Computed values

MACE-MPA-0 (machine-learned potential) gives Mg2CdZnSe4 (Cm, monoclinic) (-1.6% biaxial strain in the (001) plane) a cell volume per atom of 26.6 A^3/atom.
HSE12s predicts that LaAuGa6 (P4/mmm, tetragonal) (at 5 GPa) has a lowest zone-center optical phonon frequency (negative if imaginary) of 46.42 cm-1.
PBEsol predicts that BaRh2Sn (R-3m, rhombohedral) (+1.5% uniaxial strain along [0001]) has a cell volume per atom of 24.9 A^3/atom.
r²SCAN gives RuRh2Pt (I-4m2, tetragonal) a phonon-limited basal-plane resistivity at 300 K of 8.392 micro-ohm cm, a phonon contribution to the c-axis resistivity at 300 K of 10.36 micro-ohm cm, a λ of 0.489 and an electronic mean free path at T = 300 K of 5.652 nm.
r2SCAN+D3(BJ) predicts that Ba2LaTaO6 (C2/m, monoclinic) (-2% biaxial strain in the (001) plane) (remark: without LO-TO splitting) has a top zone-centre optical mode of 802 cm-1.
N12-SX gives t-HfO2 (at 7.5 GPa) a calculated minimum direct energy gap of 6.735 eV. As measured, HfO2 (monoclinic, P21/c) at ambient pressure has a smallest direct gap of 5.61 eV (powder, 300 K, diffuse reflectance).
PBEsol predicts that AgAl3Bi2Te2 (P-4m2, tetragonal) has a Hill-averaged shear modulus G_H of 19.24 GPa, a VRH-averaged elastic modulus E of 50.66 GPa, an elastic stiffness c11 of 76.47 GPa, an elastic stiffness c12 of 23.94 GPa, an elastic stiffness c13 of 37.51 GPa and an elastic stiffness c33 of 63.66 GPa.
SCAN gives BaInP (P3m1, trigonal) a calculated minimum direct energy gap of 0.869 eV.
GW (G₀W₀@HSE06) predicts that GaAl3Bi4 (P-4m2, tetragonal) (on the lattice of GaAl3Sb4) has a calculated energy band gap of 0.63 eV.
PBEsol gives CaAgSn3 (I4mm, tetragonal) (remark: without LO-TO splitting) a top zone-centre optical mode of 187 cm-1.
HISS+SOC gives SrMgCuSi2 (I-4m2) (on the lattice of SrMgAuSi2) a calculated energy band gap of 0.00 eV.
r²SCAN predicts that In4N2PAs (Pmm2, orthorhombic) has a lowest zone-center optical phonon frequency (negative if imaginary) of 61.76 cm-1.
SCAN+rVV10 predicts that Cs2RbRhF6 (R-3, rhombohedral) (remark: doubtful) has a cell volume per atom of 19.2 A^3/atom.
revTPSS predicts that MgS (R3m, rhombohedral) has a cell volume per atom of 22.9 A^3/atom. In experiments on MgS (Fm-3m), the volume is 17.61 Å³/atom (diffraction).
PBEsol on HSE06 bands + SOC gives Al2PSb (P-4m2, tetragonal) (remark: doubtful) a c-axis hole mobility at 300 K of 456.1 cm²/Vs.
HSEsol gives zircon (ZrSiO4) a calculated energy band gap of 6.54 eV. As measured, it has a band gap of 6.5 eV (body-centred tetragonal, approximate).